Crystal; Space group; System; Theory; Remark; Result; experiment
sodium platinum sulfide (Na2PtS2); Immm; +1.6% uniaxial strain along [010]; DFT-HSE06; -; atomic volume 20.3 Å^3/atom; -
K3Rb3H4F2; C2; -; HSE12s; -; calculated band-gap energy 4.59 eV; -
Xe; Fmmm; -; PET-OMat-S+D3(BJ) (machine-learned potential); -; E − E_bcc 7.25 meV atom⁻¹; -
AlAsO4; C2221; -3% biaxial strain in the (001) plane, other dimensions held; DFT-PBEsol; -; calculated band-gap energy 3.95 eV; -
C10H10Au2Cl2N2S2; P-1; -; r2SCAN+rVV10; -; atomic volume 13.1 Å^3/atom; -
Cd5Se3Te2; C2/m; at 1.5 GPa; DFT-r2SCAN; -; DOS near EF (about ±0.2 eV) 0.165 states/eV per atom; -
Ba2SrCaP2O; Immm; -; DFT-HSE06; -; atomic volume 27.1 Å^3/atom; -
intermetallic Hf2Co; I4/mcm; -; rMS-RPBEl; -; atomic volume 17.6 Å^3/atom; -
1T-MoS2; -; at 4 GPa; r2SCAN+D3(BJ); -; (V − V0)/V0 -6.397 %; -
NbNi2Al8; Immm; +4.5% biaxial strain in the (100) plane, other dimensions held; DFT-r2SCAN; doubtful: the average over energy may be far from the value at the Fermi level itself, and can even change the other way; DOS near EF (about ±0.4 eV) 0.306 states/eV per atom; -
In8Al2P8BiSb; Pm; -; vdW-DF2; -; heat of formation -0.24 eV/atom; -
MgGa2SnN4; Pmm2; -; DFT-HSE06; -; calculated smallest valence-to-conduction band gap at the same k-point 1.758 eV; -
platinum sulfide (PtS2); R-3m; at 6 GPa; HSE06+D3; -; "lattice parameter along the a axis 3.456 Å; c lattice constant 16.86 Å; density ρ 7.406 g/cm³; nearest-neighbor distance averaged over all atoms 2.347 Å; minimum first-shell distance around Pt 2.347 Å; longest Pt–neighbour distance in the first coordination sphere 2.347 Å"; PtS2 (hexagonal, P-3m1) at ambient pressure: density 7.66 g/cm³ (powder)
titanium ruthenium silicide (TiRuSi); Pnma; -; DFT-r2SCAN; -; atomic volume 14.5 Å^3/atom; TiRuSi (Ima2): volume 14.16 Å³/atom (diffraction)
In2AlGaS4; P1; -; PET-OMAD-S (machine-learned potential); -; "transverse acoustic velocity vT in polycrystalline form 1.823 km s⁻¹; θD from the mean sound velocity 211.6 K"; -
NdHgPO; R-3m; -; BEEF-vdW; -; net magnetic moment μ 0.76 Bohr magnetons per atom; -
lanthanum lithium cadmium arsenide (LaLiCdAs2); P3m1; -; WC; -; mh* (harmonic average over directions) 0.228 m_e; -
Ta4Ru2NiAl9; P4mm; -3% biaxial strain in the (001) plane; DFT-HSE06; -; calculated band-gap energy 0.00 eV; -
intermetallic Ta2Ir5Co; Amm2; -; DFT-r2SCAN; -; "lattice parameter along the a axis 4.417 Å; lattice constant b 5.510 Å; c lattice constant 9.505 Å; density ρ 19.84 g/cm³; nearest-neighbor distance averaged over all atoms 2.688 Å; minimum first-shell distance around Co 2.680 Å"; -
strontium nitride (Sr3N2); R-3c; -; PET-MAD-S 1.6 (machine-learned potential); -; atomic volume 22.6 Å^3/atom; -
molybdenum cobalt nickel silicide (MoCoNiSi6); Imm2; -; DFT (LDA); doubtful: it includes the strain energy of another functional's geometry; heat of formation -0.33 eV/atom; -
CsCrAs2S7; C2; on the lattice of CsCrP2S7; DFT-HSE06; -; calculated band-gap energy 2.55 eV; -
IF5; Cmc21; +2% biaxial strain in the (001) plane; rev-vdW-DF2; -; atomic volume 17.1 Å^3/atom; unstrained IF5 (C2/c): volume 15.91 Å³/atom (diffraction)
calcium indium vanadium fluoride (CaInVF6); P312; +2% uniaxial strain along [0001], other dimensions held; DFT-HSE06; -; calculated band-gap energy 3.48 eV; -
tin arsenide (Sn3As4); P-43m; at 1 GPa; DFT-r2SCAN; -; mh* (harmonic average over directions) 0.372 m_e; -
sodium gold arsenide (Na5AuAs2); R-3m; -; DFT-PBEsol; -; atomic volume 23.2 Å^3/atom; -
Sc4SiS4; Cc; on the lattice of In4SiS4; DFT-PBEsol; doubtful: a control may not isolate what it is meant to, or may not be quite as described; calculated smallest valence-to-conduction band gap at the same k-point 0.257 eV; -
intermetallic Y2Co2In; Immm; -; PET-OMat-S (machine-learned potential); -; atomic volume 20.0 Å^3/atom; -
YScGe2O7; C2; -; MACE-MPA-0+D3(BJ) (machine-learned potential); -; heat of formation -2.80 eV/atom; -
manganese indium tin oxide (MnIn2SnO6); R3; +3% biaxial strain in the (10-10) plane; TPSS; -; calculated band-gap energy 0.00 eV; -
europium copper hydride (Eu2CuH6); P-3m1; -; MACE-MPA-0 (machine-learned potential); -; lowest Γ-point phonon frequency excluding acoustic modes (imaginary reported as negative) 117.5 cm^-1; -
intermetallic Sc5Ag4Al; P4/mmm; +0.75% biaxial strain in the (100) plane; DFT (LDA); -; atomic volume 18.7 Å^3/atom; -